Formula	Symmetry	Case	Theory	Result	measured
Zr5In3Ga	No. 193	-	r²SCAN	density 7.39 g/cm³; energy above competing phases -10 meV/atom; cohesive energy 4.75 eV/atom; states at Fermi level 0.79 per eV per atom	-
ZnNi9O10	No. 2	-	r²SCAN+U	largest atomic moment 1.67 μB; magnetisation 0.13 T; lead of parallel spins over the best other order -96 meV per magnetic atom	-
IrGe	No. 62	-	GGA-PBEsol	volume 15.4 Å³ per atom	volume 15.37 Å³/atom (diffraction)
strontium pyrotantalate	No. 63	-	r²SCAN	net moment 0.00 μB per atom	-
Sr2OI2	No. 72	-	r²SCAN	volume 32.2 Å³ per atom	volume 31.09 Å³/atom (173 K, diffraction)
HfSnO4	Cmmm	-	r²SCAN	density 8.09 g/cm³; energy above competing phases 28 meV/atom; cohesive energy 6.30 eV/atom	-
NbV2O6	No. 1	-	r²SCAN+U	largest atomic moment 1.45 μB; magnetisation 0.00 T; lead of parallel spins over the best other order -4 meV per magnetic atom	-
Bi2(SO3)2(SO4)	C2/c	(010) surface	r²SCAN	surface energy 0.25 J/m²	-
ThFe2Co3	No. 65	-	r²SCAN	shear modulus 41 GPa; Young's modulus 111 GPa	-
Hg2CdS3	No. 36	(100) facet	r²SCAN+rVV10	ionization potential 5.54 eV	-
MnUO4	Imma	-	r²SCAN+U	bulk modulus 93 GPa	-
Hf4TiN5	R-3m	-	r²SCAN	density 12.33 g/cm³; energy above competing phases 44 meV/atom; cohesive energy 7.29 eV/atom; states at Fermi level 0.33 per eV per atom	-
calcium thiosilicate	No. 62	-	r²SCAN	energy of formation -1.77 eV per atom	-
alpha-Ta5Si3	I4/mcm	-	GGA-PBEsol	net moment 0.00 μB per atom	-
Si2Se	Imma	-	r²SCAN	net moment 0.00 μB per atom	-
monoclinic cobalt diarsenide	-	-	r²SCAN	energy of formation -0.28 eV per atom	formation enthalpy -92.1 kJ/mol